crystal; space group; case; method; remark; result; experiment
InFeCo2; P4/mmm; -; GGA-PBEsol; -; volume 13 Å³/atom; InFeCo2 (Fm-3m): volume = 11.67 Å³/atom (diffraction)
HfZrSnO6; P3m1; at 5 GPa; GGA-PBE; -; change in volume -2.149 %; -
Fe4C; Pm-3m; in the Fe4N lattice; PET-OMat-S (machine-learned potential); -; "shear modulus (Hill average) 41.39 GPa; Young's modulus (Hill average) 115.3 GPa; elastic constant C11 281.0 GPa; elastic constant C12 127.0 GPa; elastic constant C44 26.59 GPa; Poisson's ratio (Hill average) 0.392"; -
AlGaInP3; P3m1; -; GGA-PBEsol; -; "hole mass (harmonic mean over directions) 0.235 m_e; shear modulus (Hill average) 42.06 GPa; Young's modulus (Hill average) 107.0 GPa; elastic constant C11 140.1 GPa; elastic constant C12 48.89 GPa"; -
TaZr2HfSi4; Pmm2; -; GGA-PBEsol; -; volume 17 Å³/atom; -
beta-trisilicon tetranitride; -; ε_biax = -1% in the (0001) plane; GGA-PBEsol; -; calculated smallest direct gap 4.289 eV; unstrained Si3N4 (c (cubic), Fd-3m): band gap = 4.8 eV
Fe6ZrGe6; P6/mmm; shear strain of +3% between the [1-100] and [11-20] directions; SevenNet-0 (machine-learned potential); -; "energy relative to the unstrained cell 1.303 meV/atom; shear stress 1.014 GPa"; -
CaHBr; P4/nmm; +1% biaxial strain in the (001) plane; PBE+D3(BJ); -; volume 19 Å³/atom; unstrained CaHBr (P4/nmm): volume = 19.62 Å³/atom (diffraction)
rocksalt titanium(IV) carbide; -; [001] axis strained uniaxially by +1%; MACE-MPA-0 (machine-learned potential); -; "energy relative to the unstrained cell 1.734 meV/atom; uniaxial stress, positive in tension 5.381 GPa"; -
φ-In2Ag; -; -; r²SCAN; -; density of states within about 0.2 eV of the Fermi level 0.402 states/eV per atom; -
dhcp lanthanum metal; P63/mmc; initial structure: P63/mmc; PET-OMAD-S (machine-learned potential); doubtful: it relaxed to a cell whose proportions differ from the given one's by over 8%; energy relative to the bcc structure -49.94 meV/atom; -
Tl3PBr6; Fm-3m; -; GGA-PBE; -; "lattice constant a 11.30 Å; density 5.169 g/cm³; mean distance to the nearest neighbour 2.912 Å; shortest distance from Br to its first shell of neighbours 2.577 Å; longest distance from Br to its first shell of neighbours 2.577 Å"; -